Simulation summary

Crystal & Space group & Case & measured & Theory & Remark & Result \\
\hline
Y2LuScO6 & R3 & - & - & r²SCAN & doubtful & mean electron effective mass 0.57 m_e \\
In2AlPAs2 & Cm & (010) surface, 8.3 Å film & - & HSE06 & - & computed band gap 1.94 eV \\
rutile MnF2 & P42/mnm & Cr substituting for Mn, 1 in 8 & - & r²SCAN & - & lattice constant a 4.842 Å; lattice constant c 3.320 Å; mean distance from the doped site to its 6 nearest neighbours 2.124 Å; change in volume per atom -0.396 % \\
HfZrO4 & I-4m2 & (100) surface, 8.0 Å film & - & PBE & - & ionization energy 6.88 eV \\
TaWMoN3 & P3m1, no. 156 & V_Ta×, 24-atom cell, from the pure elements & - & TPSS & doubtful: it includes the strain energy of another functional's geometry & formation energy 1.08 eV \\
InBNSb & P3m1, no. 156 & Si_B, 1 in 9 & - & PBEsol & - & lattice constant a 3.641 Å; lattice constant c 6.136 Å; mean distance from the doped site to its nearest neighbour 1.765 Å; change in volume per atom 2.769 % \\
Hf3CN2 & P-3m1, no. 164 & - & - & PET-OMat-S (machine-learned potential) & - & volume 12.0 Å³/atom \\
YScInN3 & - & (010) film, about 7 Å thick (on the ordered crystal's own axes), with Al for the outermost Y & - & PBE & - & electron affinity 3.91 eV \\
MgSiO3(001) slab & C2/m, no. 12 & 16.7 Å film & - & PBE & - & electron affinity 3.35 eV \\
LiPt7 & Fm-3m, no. 225 & - & - & PBE & - & density of states within about 0.4 eV of the Fermi level 1.022 states/eV per atom \\
rock-salt ZnO & Fm-3m, no. 225 & - & ZnO (P63mc): transverse speed of sound = 2.945 km/s (300 K), Debye temperature = 440 K (calorimetric, adiabatic calorimetry below 20 K); ZnO (hexagonal, point group 6mm, P63mc): longitudinal speed of sound = 6400 m/s, or 6.4 km/s (single crystal, extensional mode) & rigid-ion Morse (force field) & - & longitudinal speed of sound in a polycrystal 6.784 km/s; transverse speed of sound in a polycrystal 3.912 km/s; elastic Debye temperature 620.4 K \\
YScN2 & C2/m, no. 12 & Ti_Y, 25% Ti & - & PBE & - & lattice constant a 10.84 Å; lattice constant b 3.274 Å; lattice constant c 5.691 Å; mean distance from the doped site to its 6 nearest neighbours 2.233 Å; change in volume per atom -5.519 % \\
beta-Si3N4 & - & V_Si×, 28-atom cell & - & PBE+D3 & - & net spin moment of the cell 3.998 μB; largest spin moment on one atom 0.999 μB \\
Sn3H & - & sheet, with F for the outermost H & - & MS2 & - & work function 6.98 eV \\
ordered Na2Se0.5S2.5 & Cm, no. 8 & - & - & PET-OMat-S+D3(BJ) (machine-learned potential) & - & shear modulus (Hill average) 12.49 GPa; Young's modulus (Hill average) 32.96 GPa; highest zone-centre vibration of the computed cell 426.6 cm⁻¹; energy of mixing from Na2S3 and Na2Se3 in the Cmc21 structure -1.298 meV/atom; Poisson's ratio (Hill average) 0.319; longitudinal speed of sound in a polycrystal 4.200 km/s \\
Cu2AgTeS3Cl & Cm, no. 8 & - & - & rSCAN & doubtful: it includes the strain energy of another functional's geometry & energy of mixing from Cu3TeS3Cl and Ag3TeS3Cl in the R3m structure -2.364 meV/atom \\
Fe2SbAsS2(010) slab & Pc, no. 7 & 17.4 Å film & - & MACE-MPA-0 (machine-learned potential) & - & surface energy 0.80 J/m2 \\
ZrS2 & P21/c & (001) surface, 9.3 Å film & - & PBEsol & - & mean distance to the nearest neighbour 2.450 Å; distance between the film's outermost nuclei 8.714 Å; shortest distance between two atoms 2.354 Å \\
corundum-type In2O3 & R-3c, no. 167 & Mo_In, 1 in 16 & - & WC & doubtful: it includes the strain energy of another functional's geometry & substitution energy 0.70 eV \\
K5AuSb2 & R-3m & - & - & BLYP & - & computed smallest direct gap 1.069 eV \\
GdGa3O6 & R3, no. 146 & - & - & LDA & - & formation energy -2.59 eV/atom \\
BaSbCl & Cc, no. 9 & - & - & PET-OMAD-S (machine-learned potential) & - & lowest optical phonon at the zone centre (negative if imaginary) 25.17 cm⁻¹ \\
Mn3Sn & - & (0001)-oriented slab, about 8 Å thick & - & vdW-DF-C09 & - & net magnetic moment 1.54 μB/atom \\
ordered InP0.5As0.5(11-20) slab & R3m, no. 160 & 8.6 Å film & - & PBE & - & surface energy 0.48 J/m2 \\